Calculated properties

At the r²SCAN level, NaSn₃As₄ (space group R3̄m) shows an energy of formation of -0.2 eV per atom.
According to r2SCAN+rVV10, ZnAl₃ZrN₅ (space group R3m) has an energy of formation of -1.4 eV per atom.
At the r2SCAN+rVV10 level, ScI₃Cl₆ (space group R3̄) shows an energy of formation of -1.1 eV per atom.
According to r²SCAN, BiSbS3 (space group P21/m) has an energy of formation of -0.3 eV per atom.
At the r²SCAN level, Mg₂IrH₂ (space group Cmmm) shows an energy of formation of -0.4 eV per atom.
At the HSE06 level, NaMgF₃ (sodium magnesium fluoride) (space group Pm3̄m) shows an energy of formation of -3.3 eV per atom. Experimentally, NaMgF3 (Pnma) has a formation enthalpy of -1702 kJ/mol (powder, 298 K, precipitation calorimetry).
According to r2SCAN+rVV10, KSb₂ (space group C2/m) has an energy of formation of -0.4 eV per atom.
According to r²SCAN, IrGaGe (space group Cm) has an energy of formation of -0.3 eV per atom.
At the r²SCAN level, ScRh₄Ir (space group C2/m) shows an energy of formation of -0.4 eV per atom.
According to r²SCAN, ScTiN2 (space group R-3m) has an energy of formation of -2.0 eV per atom.
According to r²SCAN, CaZnTi2O6 (space group P42/nmc) has an energy of formation of -3.0 eV per atom.
According to r2SCAN+rVV10, Ca₃AsCl₃ (space group Pm3̄m) has an energy of formation of -2.4 eV per atom.
According to r2SCAN+rVV10, BaTc3As3 (space group P63/m) has an energy of formation of -0.6 eV per atom.
At the r²SCAN level, Ba(N₃)₂ (barium azide) (space group P2₁/m) shows an energy of formation of -0.2 eV per atom. When it is measured, the formation enthalpy is -22.3 kJ/mol (298.15 K).
According to r²SCAN, Ba₄MgAg₂Pb (space group I4/mmm) has an energy of formation of -0.3 eV per atom.
According to r²SCAN, LuYO₂Te (space group P3̄m1) has an energy of formation of -3.1 eV per atom.
At the HSE06 level, TaNS₂F₆ (space group R3̄) shows an energy of formation of -2.1 eV per atom.
According to r²SCAN, SrUON₂ (space group Imma) has an energy of formation of -2.1 eV per atom.
At the GGA-PBE level, PtSnSe (space group Pca21) shows an energy of formation of -0.6 eV per atom.
At the r2SCAN+rVV10 level, Sn₂Sb₂Te₅ (space group R3̄m) shows an energy of formation of -0.2 eV per atom.
At the r²SCAN level, BaTb₂NiO₅ (space group Immm) shows an energy of formation of -3.1 eV per atom.
According to vdW-DF-cx, TiTa2S6 (space group P-31m) has an energy of formation of -1.2 eV per atom.
At the r²SCAN level, YAlC (space group Cmcm) shows an energy of formation of -0.5 eV per atom.
According to r²SCAN, BaMgCdAs₂ (space group P3m1) has an energy of formation of -1.0 eV per atom.
At the r2SCAN+rVV10 level, PtRhSBr5 (space group P-1) shows an energy of formation of -0.5 eV per atom.
At the r²SCAN level, YScRu₂Rh₂ (space group Imm2) shows an energy of formation of -0.5 eV per atom.
According to GGA-PBEsol, LiMgIn2 (space group I4/mmm) has an energy of formation of -0.2 eV per atom.
At the rev-vdW-DF2 level, Cs₄HgTeF₄ (space group P3m1) shows an energy of formation of -2.2 eV per atom.
At the r2SCAN+rVV10 level, Ba₂Sb₂HCl (space group Pm) shows an energy of formation of -1.3 eV per atom.
At the r²SCAN level, arsenopyrite-type RuSbS shows an energy of formation of -0.5 eV per atom.
At the r2SCAN+rVV10 level, HgIn2Se4 (space group Pc) shows an energy of formation of -0.6 eV per atom.
According to r²SCAN, Ti₂CuBe₁₆ (space group R3m) has an energy of formation of -0.2 eV per atom.